Sc$_2$ZrGa$_6$ in P6/mmm, hexagonal by r²SCAN => G 57.0 GPa, Young's modulus 143 GPa, Poisson's ratio 0.26, calculated density 6.33 g/cc, hydrostatic bulk modulus 94.3 GPa, universal anisotropy index A^U 1.6
ErPSe$_4$ in P-1, triclinic by r²SCAN+rVV10 => conduction-band effective mass 0.73 m_0
Dion–Jacobson CsBa$_2$Nb$_3$O$_{10}$ by r²SCAN with spin–orbit coupling => r2SCAN band gap with spin-orbit coupling 1.89 eV [measured: optical gap 3.25 eV (with about 10% of Ba₃Nb₅O₁₅ in the sample, at an unstated temperature, by diffuse reflectance, on a powder)]
Ca2Ni2Zn3 in C2/m by r²SCAN => abs. cross section per particle volume (small sphere in water, 400–700 nm) 23 μm²/μm³, abs. cross section per particle volume (small sphere in water, 700–1350 nm) 6.3 μm²/μm³
CeCr(PO4)2 in P-3 by r²SCAN+U => average volume per atom 11.8 Å³/atom
Cs$_2$K$_3$CuSb$_2$ in R-3m, rhombohedral by r²SCAN+rVV10 => valence-band separation E$_{v1}$ − E$_{v2}$ 0.00 eV
BaTl$_4$ in C2/m, monoclinic by r²SCAN => worst-axis resistivity scaling figure of merit ρ$_0$ × λ 37.2 ×10⁻¹⁶ Ω m²
Cs$_3$RbZn$_2$Sn$_2$ in Pm, monoclinic by r²SCAN => valence-band separation E$_{v1}$ − E$_{v2}$ 0.58 eV